First-principles data

formula  symmetry  case  functional  min. E_g^dir (G0W0, r2SCAN start) [eV]  r2SCAN-based G0W0 direct–fundamental gap difference [eV]  observed
SbSiTe3  R-3  start: r²SCAN  G0W0 from r²SCAN  0.78  0.00  band gap = 0.6 eV (powder, optical absorption edge)